1. orthorhombic calcium zirconate, (010) biaxial strain, ε = +0.8%: r2SCAN meta-GGA average volume per atom 13 Å3/atom; vs expt.: unstrained CaZrO3 (Pnma): volume 12.87 Å³/atom (diffraction)
2. Al4 As3 Ga2 P3 (Pm), (001) biaxial strain, ε = -0.5%: r2SCAN meta-GGA directionally averaged hole effective mass (harmonic mean) 0.266 mₑ, strain energy 0.622 meV atom⁻¹, ⟨σ∥⟩ (tension positive) -0.920 GPa
3. Li1 Pb1 Rh1 Zr1 (F4̄3m): HSE06 hybrid DFT formation energy -0.7 eV atom⁻¹
4. Al3 As5 B1 In1 (R3m): GFN1-xTB (tight binding) lowest zone-centre optic mode frequency (negative when imaginary) -27.48 cm⁻¹
5. F1 I2 La1 (P6₃/mmc): r2SCAN+D3(BJ) average volume per atom 31 Å3/atom
6. As1 Ba1 Li2 P1 (I4mm): PET-MAD-S 1.6 (machine-learned potential) bulk modulus 43 GPa
7. platinum ditelluride (Pa3̄): rev-vdW-DF2 average volume per atom 25 Å3/atom; vs expt.: PtTe2 (P-3m1): volume 24.43 Å³/atom (diffraction)
8. Ga2 O11 Si3 Sn1 (P1): r2SCAN+D3(BJ) average volume per atom 13 Å3/atom
9. cubic LaAlO3 (Pm-3m), -1% biaxial strain in the (001) plane: SevenNet-0 (machine-learned potential) strain energy 2.378 meV atom⁻¹, ⟨σ∥⟩ (tension positive) -3.499 GPa
10. Au2 Mg3 Pt1 (P4/mmm): DFT (PBEsol) second-order elastic constant C33 126.8 GPa, second-order elastic constant C44 68.24 GPa, Poisson's ratio (Hill) 0.340
11. ordered Hg₀.₅Zn₀.₅S (R3m): PBEsol+D3(BJ) theoretical band gap 0.4 eV
12. ilmenite-type calcium stannate, (0001) biaxial strain, ε = -1.5%: TASK (remark: doubtful) directionally averaged hole effective mass (harmonic mean) 2.467 mₑ